First-principles data

Task: estimate the WC result for rhombohedral Ag2Ti3TeP6O24 in R3.
Answer: harmonic mean of the directional hole effective masses 3.508 m_0

Q: What does GGA-PBE give for a (1 0 1)-oriented surface of beta-molybdenum digermanide (9.3 Å thick)?
A: The E_surf is 1.53 J/m^2.

Task: estimate the GGA-PBEsol result for a (1 0 0)-oriented surface of tetragonal GdCuAl3 in I4mm (8.3 Å thick).
Answer: E_vac − E_F 4.16 eV

Measurements on CaMnSi (P4/nmm) find an ordered moment of 2.84 μB (powder, for Mn, neutron diffraction).
Task: estimate the GGA-PBE result for tetragonal CaMnSi in P4/nmm.
Answer: N(E) within ~0.2 eV of E_F 0.730 states/eV per atom, degree of spin polarisation around E_F -15.60 % and largest local magnetic moment (spin contribution) 2.111 μ_B

Task: estimate the SevenNet-0 (machine-learned potential) result for triclinic Sc8AlGaN10 in P-1.
Answer: E_f -1.68 eV/atom

Q: What does GGA-PBE give for a (11-20)-oriented surface of trigonal YLuO3 in P3m1 (7.3 Å thick)?
A: The calculated lowest direct band-gap energy E_dir is 2.775 eV.

Task: estimate the r²SCAN result for a neutral vacancy on the silicon sublattice (V_Si) (next to 3 W and 6 Zr) in trigonal ZrWSi in P31m (supercell size: 27 atoms).
Answer: N(E) within ~0.4 eV of E_F 0.705 states/eV per atom

Q: What does DFT-LDA give for a (11-20)-oriented surface of rhombohedral KScO2 in R-3m (7.9 Å thick)?
A: The conduction band minimum below the vacuum level is 1.40 eV.

Task: estimate the DFT-LDA result for a (11-20)-oriented surface of O3-NaScO2 (9.4 Å thick) (remark: doubtful: it includes the strain energy of another functional's geometry).
Answer: E_surf 1.70 J/m^2

Task: estimate the GGA-PBE result for a neutral aluminum-on-gallium antisite (Al_Ga) in rhombohedral InGaAl2O6 in R3 (supercell size: 40 atoms).
Answer: calculated largest gap near E_F 3.260 eV and calculated energy gap between occupied and unoccupied states 3.260 eV

Q: What does r²SCAN+D3(BJ) give for Lu substituting for Hf (next to 6 S) in Hf2S3Se in P3m1 (1 in 8)?
A: The ΔE_sub is 0.44 eV.

Q: What does LAK give for orthorhombic In2TeS in Pmn2_1 (remark: doubtful: it includes the strain energy of another functional's geometry)?
A: The E_f is -0.54 eV/atom.

Task: estimate the MS2 result for a (10-10)-oriented surface of w-boron nitride in P6_3mc (11.0 Å thick) (remark: doubtful: it includes the strain energy of another functional's geometry).
Answer: E_surf 2.24 J/m^2

Task: estimate the DFT-LDA result for rhombohedral K2BiPb3 in R-3m (remark: doubtful: it includes the strain energy of another functional's geometry).
Answer: mixing energy relative to KBi2 and KPb2 in the Fd-3m structure 2.064 meV atom⁻¹

Experiment gives Nb2O5 (phase not stated) an electron affinity of 4.33 eV.
Task: estimate the r²SCAN result for a (0 1 0)-oriented surface of orthorhombic niobium(V) oxide in Pmmn (6.5 Å thick).
Answer: conduction band minimum below the vacuum level 3.77 eV

Q: What does DFT-LDA give for a neutral Si vacancy in Ge2SiN4 in I-42d (28-atom cell)?
A: The total spin magnetic moment of the cell is 4 μ_B and the largest local magnetic moment (spin contribution) is 0.254 μ_B.